WMo in Ama2, +1.2% uniaxial strain along [010]
functional: DFT (r2SCAN)
longest W–neighbour distance in the first coordination sphere: 3.122 Å
mean transverse strain ε_trans: -0.406 %

Ta2NbCo9 in P-3m1, +1% biaxial strain in the (10-10) plane
functional: DFT (PBE)
c: 6.355 Å
density: 11.23 g/cm^3
mean distance to the closest neighbouring atom: 2.562 Å
shortest Ta–neighbor distance in the first coordination shell: 2.562 Å
longest Ta–neighbour distance in the first coordination sphere: 2.594 Å
strain component in the direction normal to (10-10): -0.658 %

Pb2SeTe in R-3m, +0.5% biaxial strain in the (0001) plane
functional: DFT (r2SCAN)
computed bandgap energy: 0.90 eV
lab value: unstrained PbSe0.5Te0.5 (alloy, Fm-3m): band gap 0.3 eV (300 K, optical gap)

PbCl2, two-dimensional (2D) nanosheet, +4.5% biaxial strain in its plane
functional: DFT (PBE)
lowest Γ-point phonon frequency excluding acoustic modes (imaginary reported as negative): 53.49 cm-1

Ge4SSe3 in Pm, -0.5% biaxial strain in the (001) plane
functional: vdW-DF-cx
computed smallest direct gap: 0.898 eV

Ge5SiN8 in Pm, at 20 GPa
functional: DFT (PBE)
computed smallest direct gap: 2.898 eV

AlB3N4 in C2/m
functional: DFT (r2SCAN)
remark: doubtful: it includes the strain energy of another functional's geometry
E_form: -1.06 eV/atom

LiCl in F-43m
functional: SevenNet-0 (machine-learned potential)
incompressibility: 22 GPa
lab value: LiCl (rocksalt, Fm-3m): bulk modulus 29.8 GPa (298 K, isothermal, from compiled compressibilities)

ScAlN2 in R-3m
functional: DFT (PBEsol)
E_form: -1.67 eV/atom

SrHfO3 in P4mm, at 10 GPa
functional: PET-OMAD-S (machine-learned potential)
average volume per atom: 13.0 A^3/atom

Hf2N2S in P63/mmc, -4.5% biaxial strain in the (0001) plane
functional: DFT (PBEsol)
cell parameter a: 3.397 Å
c: 13.09 Å
density: 10.59 g/cm^3
mean distance to the closest neighbouring atom: 2.168 Å
shortest S–neighbor distance in the first coordination shell: 2.729 Å
longest S–neighbour distance in the first coordination sphere: 3.108 Å

Hf2S3Se in P3m1
functional: PET-OMAD-S+D3(BJ) (machine-learned potential)
average volume per atom: 20.8 A^3/atom

Al4TeSe2S in P3m1
functional: PBE+D3(BJ)
E_form: -0.59 eV/atom

Ag3Cd in Pnnm, -1% biaxial strain in the (100) plane
functional: DFT (PBEsol)
cell parameter a: 5.035 Å
b-axis lattice constant: 9.371 Å
c: 2.913 Å
density: 10.54 g/cm^3
mean distance to the closest neighbouring atom: 2.875 Å
shortest Ag–neighbor distance in the first coordination shell: 2.874 Å

Hf2GeSiO8 in I-4m2, on the lattice of Hf2SnSiO8
functional: DFT (PBEsol)
mean distance to the closest neighbouring atom: 1.792 Å
average Ge-site bond length (4 nearest neighbors): 1.775 Å

ZrNb2CrN4 in Cm
functional: DFT (PBE)
total magnetic moment per atom: 0.20 Bohr magnetons per atom

Hf3Si3N8 in R3
functional: GLLB-SC
remark: doubtful
CBM effective mass: 0.97 m_e

Pt2CoNiSi4 in Pm, at 12 GPa
functional: DFT (r2SCAN)
DOS within ~0.2 eV of E_F: 0.239 states/eV per atom

GaAl2Sb3 in I-4m2, +0.5% uniaxial strain along [001]
functional: DFT (PBEsol)
CBM effective mass: 0.07 m_e

Li2OsFeN6 in R-3
functional: MACE-MPA-0 (machine-learned potential)
remark: without LO-TO splitting
top zone-centre optical mode: 695 cm-1

α-PbO2, +2% biaxial strain in the (100) plane
functional: DFT (LDA)
remark: doubtful: it relaxed to a cell whose proportions differ from the given one's by over 8%
lowest Γ-point phonon frequency excluding acoustic modes (imaginary reported as negative): 57.54 cm-1

MgZn4O5 in I-4m2, at 5 GPa
functional: SCAN
CBM effective mass: 0.23 m_e

CsFe2SiAs in I4mm, spins ferromagnetic
functional: SCAN
DOS within ~0.4 eV of E_F: 0.478 states/eV per atom
near-E_F spin polarization: -45.13 %
maximum spin magnetic moment on a single atom: 1.741 μB

Hg2SeTe in P-4m2, on the lattice of Cd2SeTe
functional: DFT (PBE)
remark: doubtful
polycrystalline shear modulus in the Voigt-Reuss-Hill approximation: 10.64 GPa
Hill-averaged Young's modulus: 29.48 GPa
single-crystal elastic constant C11: 62.57 GPa
single-crystal elastic constant C12: 27.47 GPa
single-crystal elastic constant C13: 37.91 GPa
single-crystal elastic constant C33: 51.59 GPa